1. NaZr2Te6 (Pmm2): r2SCAN+rVV10 volume 30.4 Å³/atom
2. Rb2MgTe2 (Ibam): r2SCAN+rVV10 volume 40.2 Å³/atom
3. yttrium cyanamide (Y2(CN2)3) (C2/m): DFT (r2SCAN) volume 12.8 Å³/atom
4. Rb2Au3Bi (R3m): r2SCAN+rVV10 volume 32.0 Å³/atom
5. Ba2Bi2O2Se3 (C2/m): DFT (r2SCAN) volume 27.0 Å³/atom; vs measured: Ba2Bi2O2Se3 (P21/c): volume = 26.45 Å³/atom (295 K, diffraction)
6. vacancy-ordered double perovskite cesium hexabromohafnate (Fm-3m): r2SCAN+rVV10 volume 34.6 Å³/atom
7. Mn2TlAsSe (I4mm): DFT (r2SCAN) volume 24.4 Å³/atom
8. potassium iodate (KIO3) (Pnma): DFT (r2SCAN) volume 18.8 Å³/atom; vs measured: KIO3 (P1): volume = 17.78 Å³/atom (diffraction)
9. Y2CuO2 (I4/mmm): DFT (PBEsol) volume 17.1 Å³/atom
10. SrCaIr4 (F-43m): DFT (r2SCAN) volume 18.4 Å³/atom
11. Li2MgPt4Zn (P4/mmm): DFT (r2SCAN) volume 14.0 Å³/atom
12. CsHfIO6 (P2/c): r2SCAN+rVV10 volume 15.8 Å³/atom
13. Li2Cd3SiAs4 (I-42m): DFT (r2SCAN) volume 21.9 Å³/atom
14. LiCuAl (P63/mmc): DFT (PBEsol) volume 13.5 Å³/atom
15. KNa2B3O6 (Cc), no spin: DFT (r2SCAN) volume 12.0 Å³/atom
16. Li6Nd(BO3)3 (P21/c): DFT (r2SCAN) volume 10.3 Å³/atom
17. MoGa4 (Im-3m): DFT (r2SCAN) volume 19.9 Å³/atom
18. Sr2CaAl3 (R-3m): DFT (r2SCAN) volume 28.4 Å³/atom
19. erbium digermanate (Er2Ge2O7) (C2/m): DFT (r2SCAN) volume 13.8 Å³/atom; vs measured: Er2Ge2O7 (P41212): volume = 12.88 Å³/atom (diffraction)
20. Y3MgN (Imma): r2SCAN+rVV10 volume 23.0 Å³/atom
21. Ag2HgSnS4 (I-42m): DFT (r2SCAN) volume 24.7 Å³/atom
22. BiI2Br (C2/m): r2SCAN+D4 volume 41.8 Å³/atom
23. GeS (P213): r2SCAN+rVV10 volume 22.4 Å³/atom; vs measured: GeS (Pnma): volume = 20.54 Å³/atom (diffraction)
24. V3Co3Ni17P6 (R3m): DFT (r2SCAN) volume 11.2 Å³/atom
25. Li2CeBr6 (P-31m): r2SCAN+rVV10 volume 27.6 Å³/atom
26. NaYS4 (P4/nbm): DFT (r2SCAN) volume 20.8 Å³/atom
27. InGaTeO6 (P312): BEEF-vdW volume 12.0 Å³/atom
28. Na2TiMoO6 (R-3): hybrid DFT (HSE06) volume 12.2 Å³/atom
29. LaMgIn (P-62m): DFT (r2SCAN) volume 28.7 Å³/atom
30. Ta3Fe4Os2Al3 (I4/mmm): DFT (r2SCAN) volume 13.4 Å³/atom
31. KMgAs (P4/nmm): DFT (r2SCAN) volume 26.8 Å³/atom
32. AlSeBr (Pca21): r2SCAN+rVV10 volume 27.9 Å³/atom